First-principles data

1. Ti<sub>2</sub>Nb<sub>3</sub>Mo<sub>3</sub> intermetallic in Pmm2, under biaxial strain of +2.4% in the (010) plane: rev-vdW-DF2 density of electronic states g(E) within roughly 0.2 eV on either side of the Fermi level 1.292 states/eV per atom
2. CuPt-ordered In<sub>2</sub>PAs, under biaxial strain of +2% in the (0001) plane: GGA-PBE lowest Γ-point phonon frequency excluding acoustic modes (imaginary reported as negative) 47.71 cm⁻¹
3. La2FeAlO6 in P4/mmm: GGA-PBE cell parameter a 3.818 Å, unit-cell parameter c 7.712 Å, mass density 6.745 g/cm³, mean distance to the closest neighbouring atom 2.063 Å, shortest Fe nearest-neighbour distance 1.909 Å, maximum distance from Fe to its first-shell neighbors 1.961 Å
4. HfSn<sub>3</sub>S<sub>3</sub>Se<sub>5</sub> in Pm, under biaxial strain of -2.25% in the (001) plane: SevenNet-0+D3(BJ) (machine-learned potential) strain energy 8.625 meV atom⁻¹, mean biaxial stress (tension positive) -2.629 GPa
5. willemite-II trisilicon tetranitride in I-43d, uniaxial strain ε = +1.5% along [111]: GFN1-xTB (tight binding) atomic volume 10.5 Å³/atom; vs lab value: unstrained Si3N4 (P63/m): volume = 10.39 Å³/atom (200 K, diffraction)
6. antifluorite dimagnesium stannide: PET-OMat-S (machine-learned potential) lowest Γ-point phonon frequency excluding acoustic modes (imaginary reported as negative) 174.5 cm⁻¹
7. manganese selenophosphate (MnPSe<sub>3</sub>), nanosheet: optB86b-vdW (remark: not the ground state) magnetization M 0.91 Bohr magnetons per atom
8. PtSSe in P-3m1, P-3m1 order with 12% unlike pairs: LDA (remark: doubtful: it includes the strain energy of another functional's geometry) ΔE relative to the P3m1 ordered structure (25% unlike pairs) -2.532 meV atom⁻¹
9. nickel copper boride NiCuB in Fdd2: GGA-PBE ΔH<sub>f</sub> -0.03 eV/atom
10. Sn<sub>6</sub>SSe<sub>3</sub>Te<sub>2</sub> in C2/m, under biaxial strain of -1.2% in the (001) plane: GGA-PBEsol atomic volume 27.1 Å³/atom
11. GaVC2 in R3m, #160: GGA-PBEsol (remark: doubtful: the result may have an error that comes from the set-up or the analysis) effective mass of electrons 0.63 m0
12. MnFe<sub>2</sub>Ni<sub>9</sub> intermetallic in P4/mmm, under biaxial strain of -0.8% in the (001) plane: PET-OMat-S (machine-learned potential) strain energy 1.061 meV atom⁻¹, mean biaxial stress (tension positive) -1.937 GPa
13. SrFBr in P4/nmm, on the lattice of SrFCl: B3LYP calculated energy band gap 6.63 eV
14. Hf<sub>4</sub>Zr<sub>2</sub>C<sub>3</sub>N<sub>3</sub> in Cm: GGA-PBE cell parameter a 16.97 Å, b 3.270 Å, unit-cell parameter c 5.664 Å, mass density 10.92 g/cm³, mean distance to the closest neighbouring atom 2.278 Å, ∠(a, c) of the conventional cell 109.5 degrees
15. beta-mercury(II) sulfide: LDA modulus of rigidity (Hill average) 10.95 GPa, E<sub>VRH</sub> 31.23 GPa, elastic modulus C<sub>44</sub> 17.41 GPa, polycrystalline transverse sound velocity 1.187 km/s, elastic-constant Debye temperature T<sub>D</sub> 137.6 K; vs lab value: C44 = 26.4 GPa (β, 300 K); HgS (cinnabar, P3121): transverse speed of sound = 1.27 km/s; HgS (phase not stated): Debye temperature = 152 K (calorimetric, extrapolated to 0 K)
16. tungsten(IV) sulfide (WS<sub>2</sub>) in P6<sub>3</sub>/mmc: GFN1-xTB (tight binding) atomic volume 17.1 Å³/atom; vs lab value: volume = 17.68 Å³/atom (diffraction)
17. Sn3PtSe8 in C2/m: PBE+D3(BJ) ΔH<sub>f</sub> -0.37 eV/atom
18. Pt<sub>3</sub>CoGe<sub>2</sub>Si<sub>2</sub> in Pm: SCAN calculated energy band gap 0.00 eV
19. CoNiZnSn intermetallic in P4mm, (001) plane strained biaxially by +2.4%, remaining dimensions unchanged: GGA-PBEsol magnetization M 0.18 Bohr magnetons per atom
20. Ge<sub>3</sub>SO<sub>6</sub> in Cmcm, P = 2 GPa: PBE0@PBE calculated energy band gap 4.66 eV
21. Ge<sub>6</sub>SSe<sub>2</sub>Te<sub>3</sub> in C2, under biaxial strain of -1% in the (001) plane: GGA-PBE strain energy 1.155 meV atom⁻¹, mean biaxial stress (tension positive) -0.626 GPa
22. hafnium zirconium selenide HfZrSe<sub>4</sub>, nanosheet, ε<sub>biax</sub> = +3% in plane: PET-MAD-S 1.6 (machine-learned potential) (remark: without LO-TO splitting) highest optical phonon frequency at Γ 227 cm⁻¹
23. WPCl in P-6m2, P = 1 GPa: rev-vdW-DF2 atomic volume 17.2 Å³/atom
24. Sn2InTaO6 in P4/mmm: MS2 atomic volume 13.6 Å³/atom